Computed values

* BiInSb$_{2}$S$_{6}$ (space group Cm), pressurized to 8 GPa: r²SCAN+D3(BJ) cell length a 17.14 Å, b-axis lattice constant 3.780 Å, c lattice constant 6.606 Å, ρ$_{calc}$ 5.940 g/cm3, mean NN distance 2.583 Å, minimum distance from S to its nearest neighbors 2.497 Å
* In$_{2}$Au$_{3}$As$_{5}$ (space group R3m): r2SCAN (remark: without LO-TO splitting) highest phonon wavenumber at q = 0 (without LO–TO splitting) 214 cm⁻¹
* BaZrS3 (space group Cmmm): r2SCAN formation energy from the elements -2.1 eV atom⁻¹
* potassium hexafluoroarsenate(V) (KAsF$_{6}$) (space group R$\bar{3}$): PBEsol (remark: without LO-TO splitting) highest phonon wavenumber at q = 0 (without LO–TO splitting) 668 cm⁻¹
* V$_{6}$PtCd (space group Pm$\bar{3}$), using the V$_{6}$PtIn cell parameters: HSE06 near-Fermi-level density of states (DOS, window half-width ≈ 0.2 eV) 0.830 states/eV per atom
* CuBiOTe (space group P4/nmm), +1.5% strain applied along the [100] axis: HSE06 average volume per atom 20 Å³/atom
* Sc2SiGeSe6 (space group R3), -4.5% biaxial strain in the (0001) plane, other dimensions held: MACE-MPA-0+D3(BJ) (machine-learned potential) (remark: without LO-TO splitting) highest phonon wavenumber at q = 0 (without LO–TO splitting) 448 cm⁻¹
* CdSiBi$_{2}$ (space group I$\bar{4}$2d), +1% strain applied along the [100] axis: PBEsol E$_{strain}$ 0.328 meV atom⁻¹, uniaxial normal stress (compression negative) 0.321 GPa
* Ga2BSb3 (space group Imm2): optB88-vdW lowest q = 0 optical phonon frequency ν$_{opt}$ (minus sign if imaginary) 49.96 cm⁻¹
* Mg$_{2}$PbS$_{3}$ (space group P$\bar{3}$m1): PBEsol hole effective mass m$_{h}$* harmonically averaged over directions 0.396 mₑ, G$_{H}$ 40.74 GPa, Young's modulus (Voigt–Reuss–Hill average) 102.5 GPa, elastic stiffness coefficient c$_{11}$ 115.5 GPa, elastic stiffness coefficient c$_{12}$ 42.43 GPa
* B2 VRu (space group Pm$\bar{3}$m): PBEsol ρ$_{calc}$ 9.640 g/cm3, mean NN distance 2.572 Å, cell length a 2.970 Å, avg. NN distance at the Ru site (12 neighbors) 2.704 Å; vs measured: a = 3 Å (diffraction)
* Nb$_{2}$W$_{4}$Mo$_{3}$ (space group P$\bar{3}$m1): PET-OMAD-S (machine-learned potential) lowest q = 0 optical phonon frequency ν$_{opt}$ (minus sign if imaginary) 102.8 cm⁻¹